{"formula": "MoW2Ta2", "sg": "No. 42", "case": "-2.4% [001] uniaxial strain", "xc": "MACE-MPA-0 (machine-learned potential)", "energy relative to the unstrained cell [meV/atom]": 7.991, "uniaxial stress, positive in tension [GPa]": -6.362}
{"formula": "Pb2ScNbO6", "sg": "Amm2", "xc": "MACE-MPA-0 (machine-learned potential)", "shear modulus (Hill average) [GPa]": 44.28, "Young's modulus (Hill average) [GPa]": 114.6, "Poisson's ratio (Hill average)": 0.294, "longitudinal speed of sound in a polycrystal [km/s]": 4.528, "transverse speed of sound in a polycrystal [km/s]": 2.446, "elastic Debye temperature [K]": 333.0}
{"formula": "Ta2O5", "sg": "No. 8", "case": "+4.5% [001] uniaxial strain", "xc": "GGA-PBEsol", "mean electron mass [m_e]": 2.33}
{"formula": "TaCo3Li2O8", "sg": "No. 166", "case": "+1% [0001] uniaxial strain", "xc": "GGA-PBE", "mean electron mass [m_e]": 1.06}
{"formula": "LuYO3", "sg": "No. 167", "case": "using the LaLuO3 cell parameters", "xc": "HSE06+D3(BJ)-ATM", "computed band gap [eV]": 4.66}
{"formula": "AlGaIn2Sb4", "sg": "No. 42", "xc": "GGA-PBE", "computed band gap [eV]": 0.00}
{"formula": "MoTaC2", "sg": "No. 166", "xc": "SevenNet-l3i5 (machine-learned potential)", "energy of formation [eV/atom]": -0.26}
{"formula": "hexagonal NiSb", "xc": "PW91", "density of states within about 0.2 eV of the Fermi level [states/eV per atom]": 0.500, "mean Fermi velocity [10⁵ m/s]": 6.164}
{"formula": "Ge2CO6", "sg": "No. 5", "case": "biaxially strained by +1.6% in the (001) plane, cell otherwise fixed", "xc": "PBE+D3(BJ)", "computed band gap [eV]": 3.67}
{"formula": "CaTi4P6O24", "sg": "R-3", "case": "+2.25% uniaxial strain along [0001]", "xc": "PET-OMAD-S (machine-learned potential)", "energy relative to the unstrained cell [meV/atom]": 2.032, "uniaxial stress, positive in tension [GPa]": 2.216}
{"formula": "Cd2SeTe", "sg": "No. 156", "xc": "PBE+D3", "volume [Å³/atom]": 31.6}
{"formula": "MnP-type FeP", "case": "+1% (001) biaxial strain", "xc": "GGA-PBEsol", "remark": "not the ground state", "net moment [μB/atom]": 0.19}
{"formula": "WSSe", "sg": "No. 187", "case": "pressurized to 3 GPa", "expt.": "WSSe (P3m1): optical gap = 1.84 eV (film, 1 layer, photoluminescence band centre)", "xc": "r2SCAN+rVV10+SOC", "computed band gap [eV]": 0.57}
{"formula": "PbFI", "case": "sheet, +0.75% biaxial strain in its plane", "xc": "SevenNet-l3i5 (machine-learned potential)", "remark": "without LO-TO splitting", "top optical phonon [cm-1]": 251}
{"formula": "ScBN2", "sg": "No. 156", "xc": "GGA-PBE", "lowest optical phonon at the zone centre (negative if imaginary) [cm⁻¹]": -108.2, "mean electronic relative permittivity": 7.157, "long-wavelength refractive index (mean over directions)": 2.675, "birefringence (extraordinary less ordinary index)": -0.052}
{"formula": "Al5In3Sb8", "sg": "No. 8", "case": "+1% (010) biaxial strain", "xc": "r²SCAN", "computed smallest direct gap [eV]": 1.077}
{"formula": "Fe2SSe", "sg": "P-6m2", "case": "at 2 GPa", "xc": "r2SCAN+SOC", "density of states within about 0.2 eV of the Fermi level [states/eV per atom]": 0.857, "mean Fermi velocity [10⁵ m/s]": 2.709}
{"formula": "KCoO2", "sg": "Cmme", "case": "+1% biaxial strain in the (001) plane", "xc": "DFT-LDA", "largest spin moment on one atom [μB]": 2.211, "energy relative to the unstrained cell [meV/atom]": 1.767, "mean in-plane stress, positive in tension [GPa]": 2.124}
{"formula": "Hf2Li4SiGeO10", "sg": "No. 115", "xc": "GGA-PBE", "energy of formation [eV/atom]": -2.64}
{"formula": "cubic TlCsCl3", "sg": "No. 225", "case": "+3% strain along [111], no Poisson relaxation", "xc": "DFT-LDA", "mean electron mass [m_e]": 0.20}
{"formula": "CaMg4Fe", "sg": "Pmma", "xc": "GGA-PBE", "net moment [μB/atom]": 0.00}
{"formula": "CoNiAl", "sg": "I4mm", "case": "+1.5% uniaxial strain along [110]", "xc": "GGA-PBE", "density of states within about 0.2 eV of the Fermi level [states/eV per atom]": 1.384, "mean Fermi velocity [10⁵ m/s]": 1.863, "spin polarisation near the Fermi level [%]": -63.86, "largest spin moment on one atom [μB]": 1.015, "energy relative to the unstrained cell [meV/atom]": 1.074, "uniaxial stress, positive in tension [GPa]": 2.220}
{"formula": "VLuS4", "sg": "No. 141", "xc": "r²SCAN", "computed smallest direct gap [eV]": 0.928}
{"formula": "Zr3HfS8", "sg": "No. 115", "xc": "GGA-PBE", "volume [Å³/atom]": 20.7}
{"formula": "H", "sg": "Cmmm", "case": "+2.25% shear strain between [010] and [100]", "expt.": "unstrained H2 (solid, P63/mmc): optical gap = 11.1 eV (solid hydrogen, absorption edge, approximate)", "xc": "rev-vdW-DF2", "computed band gap [eV]": 8.16}
{"formula": "GaSb", "expt.": "formation enthalpy = -41.8 kJ/mol (298 K)", "xc": "MACE-MPA-0 (machine-learned potential)", "energy of formation [eV/atom]": -0.16}
{"formula": "MnPS3", "case": "two-dimensional crystal, in-plane strain: +0.75%, biaxial", "xc": "GGA-PBE", "net moment [μB/atom]": 1.00}
{"formula": "B5P3As2", "sg": "No. 160", "case": "+3% (0001) biaxial strain", "xc": "MACE-MPA-0 (machine-learned potential)", "energy relative to the unstrained cell [meV/atom]": 24.94, "mean in-plane stress, positive in tension [GPa]": 10.08}
{"formula": "AlB4N3As2", "sg": "No. 8", "xc": "HSE06@PBE", "computed band gap [eV]": 1.22}
{"formula": "SiGeP2O", "sg": "P21", "xc": "GGA-PBEsol", "hole mass (harmonic mean over directions) [m_e]": 0.630}
{"formula": "Pb4SiGe5", "sg": "No. 44", "xc": "PET-OMAD-S (machine-learned potential)", "volume [Å³/atom]": 29.3}
{"formula": "Bi2LiNaO6", "sg": "No. 146", "xc": "MACE-MPA-0 (machine-learned potential)", "shear modulus (Hill average) [GPa]": 20.82, "Young's modulus (Hill average) [GPa]": 54.03, "elastic constant C11 [GPa]": 146.5, "elastic constant C12 [GPa]": 67.64, "elastic constant C13 [GPa]": 12.44, "elastic constant C33 [GPa]": 36.73}